* TiO2(B) in C2/m: SevenNet-0 (machine-learned potential) atomic volume 12.2 Å3/atom [expt.: TiO2 (P42/mnm): volume = 10.38 Å³/atom (diffraction)]
* orthorhombic CdSn5S6 in Cmm2: rev-vdW-DF2 formation energy -0.43 eV per atom
* monoclinic HfNb2MoN4 in P2/m, +3% (001) biaxial strain: MACE-MPA-0 (machine-learned potential) atomic volume 11.4 Å3/atom
* Ti3Mo3Co7 in R3m: r2SCAN+rVV10 DOS near E_F (about ±0.4 eV) 1.266 states/eV per atom
* monoclinic CoPtSi2 in Pm, under 3 GPa: GGA-PBEsol atomic volume 12.9 Å3/atom
* rhombohedral Cd2AsI in R-3m, +2% biaxial (10-10) strain at constant perpendicular cell length: GGA-PBEsol average nearest-neighbor distance ⟨d_NN⟩ 2.886 Å, shortest center-to-vertex distance in the I coordination polyhedron 3.241 Å, maximum first-shell I–neighbour separation r_max 3.287 Å
* tetragonal LaAl6 in P4/nbm: PBE+D3(BJ) (remark: doubtful: it includes the strain energy of another functional's geometry) formation energy -0.18 eV per atom
* wurtzite GaSb, +1.2% uniaxial strain parallel to [11-20]: PBE+D3 (remark: without LO-TO splitting) top zone-centre optical mode 228 cm-1 [expt.: unstrained GaSb (zinc blende, F-43m): highest zone-centre phonon = 225.6 cm⁻¹ (Raman scattering)]
* triclinic K4TeO5 in P-1: GGA-PBEsol (remark: doubtful) direction-averaged hole mass m_h (harmonic mean) 4.629 mₑ
* MgZrO3 in Pnma: GGA-PBEsol formation energy -3.12 eV per atom
* Na2NBr in P-6m2: rev-vdW-DF2 calculated band-gap energy 0.00 eV
* rock-salt MgS in Fm-3m, +3% biaxial strain in the (001) plane, other dimensions held: GGA-PBE calculated band-gap energy 2.50 eV
* B20 MnSi in P213: r²SCAN net magnetic moment μ 0.98 Bohr magnetons per atom [expt.: saturation moment per atom = 0.2 μB (cubic B20, single crystal, SQUID magnetometry)]
* trigonal NbZrSnS6 in P3m1: SCAN (remark: doubtful: it includes the strain energy of another functional's geometry) formation energy -0.85 eV per atom
* Mg2HgSeTe2 in I-4m2: GGA-PBEsol cell length a 4.505 Å, unit-cell edge length c 18.43 Å, density ρ 5.179 g/cc, average nearest-neighbor distance ⟨d_NN⟩ 2.697 Å, shortest center-to-vertex distance in the Hg coordination polyhedron 2.806 Å, maximum first-shell Hg–neighbour separation r_max 2.806 Å
* Ba2ZrTiO6 in Fm-3m, -0.8% biaxial strain in the (110) plane: GGA-PBE atomic volume 14.0 Å3/atom
* monoclinic NbPtSe4 in P2/m, cell parameters taken from VPtSe4: DFT-LDA DOS near E_F (about ±0.2 eV) 0.638 states/eV per atom
* orthorhombic MnFe2Ni3 in Pmmm, -3.6% (100) biaxial strain: GGA-PBE DOS near E_F (about ±0.2 eV) 1.017 states/eV per atom, spin polarization near the Fermi level 23.43 %, largest local spin magnetic moment μ_spin 2.338 Bohr magnetons
* trigonal Te in P3121, at 8 GPa: PET-OMAD-S+D3(BJ) (machine-learned potential) (remark: doubtful: this method may have relaxed the cell to another structure than the given one) atomic volume 25.5 Å3/atom [expt.: Te (P3121) at ambient pressure: volume = 33.94 Å³/atom (diffraction)]
* MnFeTe2, 2D form, +2% in-plane uniaxial strain perpendicular to the shortest lattice vector, other dimensions fixed: GGA-PBEsol DOS near E_F (about ±0.2 eV) 0.642 states/eV per atom, spin polarization near the Fermi level 50.10 %, largest local spin magnetic moment μ_spin 2.121 Bohr magnetons, total energy per atom referenced to zero strain 2.115 meV atom⁻¹, uniaxial stress as force per unit width (positive for tension) 1.046 N/m
* Nb3V3S8 in Pm: MACE-MPA-0 (machine-learned potential) (remark: without LO-TO splitting) top zone-centre optical mode 373 cm-1
* orthorhombic GaAl2P3 in C222, -3% biaxial (010) strain at constant perpendicular cell length: GGA-PBEsol (remark: doubtful) electron effective mass 0.33 mₑ
* orthorhombic FeNiB in Fmmm, -1.5% uniaxial strain parallel to [001]: GGA-PBEsol cell length a 4.166 Å, unit-cell parameter b 6.984 Å, unit-cell edge length c 7.031 Å, density ρ 8.141 g/cc, average nearest-neighbor distance ⟨d_NN⟩ 2.107 Å, shortest center-to-vertex distance in the Fe coordination polyhedron 2.124 Å
* orthorhombic ZrSiO4 in Cmmm: r2SCAN+D3(BJ) atomic volume 10.2 Å3/atom [expt.: ZrSiO4 (I41/amd): volume = 10.94 Å³/atom (diffraction)]